- Tl4SnS4 (P-42_1c, no. 114): DD-RSH-CAM with spin-orbit coupling calculated DD-RSH-CAM minimum direct gap minus fundamental gap 0.26 eV
- Gd2CF2 (P-3m1): DFT-r2SCAN net magnetic moment μ 0.0 μ_B/atom
- vacancy-ordered double perovskite Rb2TeBr6 (Fm-3m, no. 225): DFT-HSE06 calculated band gap 2.4 eV; vs lab value: optical gap 2.07 eV (powder, UV-visible absorption edge)
- Cs14Cu11O13 (P1, no. 1): DFT-r2SCAN (remark: the magnetic order is undecided) net magnetic moment μ 0.0 μ_B/atom
- clinopyroxene ZnSiO3 (C2/c, no. 15): DFT-r2SCAN cell volume per atom 11 Å³/atom; vs lab value: volume 11.05 Å³/atom (diffraction)
- PbAl2Te4 (P4/nbm, no. 125): r2SCAN+rVV10 cell volume per atom 32 Å³/atom
- CrTi3O8 (Cmmm, no. 65): DFT-r2SCAN cell volume per atom 10 Å³/atom
- CoGe (Pnma, no. 62): DFT-r2SCAN incompressibility 149 GPa